Computed values

Compound & Symmetry & System & Method & Remark & Theoretical band gap [eV] & measured \\
\hline
tetragonal ScLa$_4$Mg$_3$ (110) surface & P4/mmm & 11.0 Å thick film & HSE06 hybrid DFT & - & 0.00 & - \\
monoclinic SbVO$_4$ (001) surface & P2$_1$/c & 7.7 Å thick film & HSE06 hybrid DFT & not the ground state; doubtful & 1.13 & - \\
orthorhombic Sn$_2$CuAu$_2$Ni (001) surface & Immm & 12.7 Å thick film & SCAN+rVV10 & - & 0.00 & - \\
monoclinic SnVHfS$_6$ & Cm & two-dimensional structure, 1 ML & HSEsol & - & 1.10 & - \\
rhombohedral SnY$_2$C & R$\bar{3}$m & - & r²SCAN+D3(BJ) & - & 0.00 & - \\
Ni4Al2Si5Ge & P1 & - & DFT (PBEsol) & - & 0.00 & - \\
monoclinic TiZrO$_4$ (001) surface & C2/m & 7.2 Å thick film & HSE06 hybrid DFT & - & 4.48 & bulk TiZrO4 (alloy, Pbcn): band gap 3.65 eV (diffuse reflectance at room temperature) \\
tetragonal Au$_2$Nb (001) surface & I4/mmm & 12.1 Å thick film & r2SCAN meta-GGA & - & 0.00 & - \\
monoclinic GaLa$_2$N$_3$ (001) surface & C2/c & 17.8 Å thick film & r²SCAN+D3(BJ)-ATM+SOC & - & 1.95 & - \\
monoclinic GaInTe$_3$ (100) surface & C2 & 19.1 Å thick film & HSE06 hybrid DFT & doubtful: the cell's symmetry or starting geometry may have kept it from a lower structure & 1.10 & - \\
tetragonal AgNiCaGe (100) surface & P4/nmm & 9.8 Å thick film & HSE06 hybrid DFT & - & 0.00 & - \\
Ca5Ga & P4/mmm & - & HSE06 hybrid DFT & - & 0.00 & - \\
orthorhombic NiCu$_2$O$_3$ & Pmmn & - & PBEsol+SOC & not the ground state & 0.00 & - \\
La6BiSe5 & C2/m & (010) surface, 13.0 Å film & HSE06 hybrid DFT & - & 0.00 & - \\
cubic InZnScY (110) surface & F$\bar{4}$3m & 7.5 Å thick film & HSE12s & - & 0.00 & - \\
SnAu & - & (110) film, about 15 Å thick, with In for the outermost Sn & HSE06 hybrid DFT & - & 0.00 & - \\
rhombohedral CrS$_2$ & R3m & - & HSE06+D3 & - & 1.29 & - \\
rhombohedral Bi$_3$SnAu$_3$ (0001) surface & R$\bar{3}$ & 11.3 Å thick film & MS-B86bl & - & 0.00 & - \\
GaAlSbAs & P1 & - & TASK & - & 0.89 & - \\
orthorhombic Zr$_2$HfN & Cmc2$_1$ & - & HSE06 hybrid DFT & - & 0.00 & - \\
tetragonal ZnTa$_8$ (110) surface & I4/mmm & 13.6 Å thick film & HSE06 hybrid DFT & - & 0.00 & - \\
monoclinic Pb$_3$Sn$_3$O$_8$ & Pm & - & r2SCAN meta-GGA & - & 0.29 & - \\
monoclinic CuSc$_2$Ge$_2$ (010) surface & C2/m & 4.0 Å thick film & rev-vdW-DF2 & - & 0.00 & - \\
tetragonal Rh$_2$BaB$_2$ (101) surface & I4/mmm & 7.3 Å thick film & HISS+SOC & - & 0.00 & - \\